Simulation summary

Ba2Ag7In (space group P-4m2)
functional: DFT-r2SCAN
volume per atom: 25.4 Å^3/atom

Na2Yb(CO3)2F (space group C2/c)
functional: DFT-r2SCAN
volume per atom: 12.2 Å^3/atom

Au2Te3Se (space group No. 2)
functional: r2SCAN+rVV10
volume per atom: 25.4 Å^3/atom

MgMn3Pt12 (space group P4/mmm)
functional: DFT-r2SCAN
volume per atom: 15.0 Å^3/atom

BaCu2SnTe4 (space group No. 23)
functional: r2SCAN+rVV10
volume per atom: 32.5 Å^3/atom

RaZr2F10 (space group No. 15)
functional: DFT-r2SCAN
volume per atom: 15.8 Å^3/atom

Ba2ZnSb2 (space group No. 36)
functional: r2SCAN+rVV10
volume per atom: 36.0 Å^3/atom
measured: Ba2ZnSb2 (Ibam): volume = 35.37 Å³/atom (200 K, diffraction)

CaYCuGa (space group F-43m)
functional: DFT-r2SCAN
volume per atom: 22.3 Å^3/atom